DFT results

PBEsol run on Ni₂TlS₂, (101)-oriented slab, about 7 Å thick finished: lattice parameter a = 3.715 Å, lattice constant b = 13.11 Å, mean nearest-neighbour distance = 2.290 Å, vertical distance between the top and bottom atoms = 6.202 Å
r2SCAN run on Cr₄S₃Se₃ in #146, neutral chromium monovacancy (site 2 of 4), 30-atom cell (remark: doubtful: the moment doesn't fit the electron count, so bands are partly filled on this k-mesh) finished: total spin magnetic moment of the cell = 1.035 μB, largest atomic spin magnetic moment = 2.998 μB
r2SCAN run on B3 beryllium selenide finished: lattice parameter a = 5.168 Å; vs experimental value: a = 5.139 Å (sphalerite, 298 K)
LDA run on PrAlO3 in R-3c (remark: doubtful) finished: average DOS within approximately ±0.4 eV of the Fermi level = 1.392 states/eV per atom, DOS spin polarization near EF = 100 %
HSE06@PBE run on stishovite (silica), (110) face, 9.0 Å film finished: calculated bandgap energy = 5.49 eV; vs experimental value: bulk SiO2 (P42/mnm): optical gap 8.75 eV (single crystal, 290 K, optical absorption threshold)
PBEsol run on zinc-blende SnGe (110), 8.7 Å film, hydrogen-capped finished: ionization potential = 4.47 eV
PBEsol run on Cu₂InAlO₄ in #12, neutral indium monovacancy, under -0.5% of biaxial strain in the (001) plane (on the ordered crystal's own axes), 32-atom cell, from the pure elements finished: energy of formation = 4.36 eV
r2SCAN run on SrH2, (111) film, about 10 Å thick, with Cl for the outermost H finished: CBM depth below vacuum = 4.30 eV
PBEsol run on wurtzite zinc sulphide in #186 finished: V/N = 19.2 Å3/atom; vs experimental value: volume 19.81 Å³/atom (diffraction)
PBEsol run on IrCS₄ (010) in #14, 5.7 Å film (remark: doubtful) finished: average DOS within approximately ±0.2 eV of the Fermi level = 0.213 states/eV per atom
AM05 run on LiIn₃ in #221, gallium dopant on an indium site, 1 in 24 finished: average DOS within approximately ±0.4 eV of the Fermi level = 0.357 states/eV per atom
PBEsol run on PbSnI₄, nanosheet finished: CBM depth below vacuum = 3.87 eV
HSE06@PBE run on Y₂HfSiO₇ (010) in #8, 9.2 Å film finished: calculated Eg^dir = 5.593 eV
PBE+D3(BJ) run on GaAl₄As₅ (112̄0) in #160, 8.1 Å film finished: ionization potential = 5.34 eV
revTPSS run on Mn₃Fe₃SbP₂ in #174 finished: net spin moment = 1.46 μ_B/atom
PBEsol+D3(BJ) run on InAl₂P₃ in #25, neutral phosphorus monovacancy (site 3 of 4), 24-atom cell, from the pure elements (remark: doubtful: it includes the strain energy of another functional's geometry) finished: energy of formation = 3.57 eV
PBEsol run on fluorite-type PtIn₂ (111), 7.5 Å film finished: average DOS within approximately ±0.2 eV of the Fermi level = 0.570 states/eV per atom
GLLB-SC run on 1T-hafnium disulfide in #164 finished: calculated bandgap energy = 1.82 eV; vs experimental value: band gap 1.96 eV (n-type)
r2SCAN run on HfSi2 in C2/c, Bi substituting for Si (next to 4 Hf and 4 Si), 1 in 20 finished: average DOS within approximately ±0.4 eV of the Fermi level = 0.279 states/eV per atom
rVV10 run on 1T-tantalum disulfide, nanosheet, 1 layer finished: cleavage energy Ecl = 0.47 J/m^2
SevenNet-l3i5+D3(BJ) (machine-learned potential) run on Y2BiSbO7 in Imma finished: V/N = 13.9 Å3/atom
LDA run on TiTaSi₄ (110) in #22, 6.2 Å film finished: average DOS within approximately ±0.2 eV of the Fermi level = 0.675 states/eV per atom
PBEsol run on Mg3Pt2Al in Fd-3m, Au substituting for Pt, 1 in 8 finished: lattice parameter a = 11.82 Å, mean dopant-site bond length (CN = 12) = 2.844 Å, per-atom volume change ΔV/V0 = 0.883 %
PBE run on Pb₂SnHfO₆ in #99 finished: E_form = -2.02 eV atom⁻¹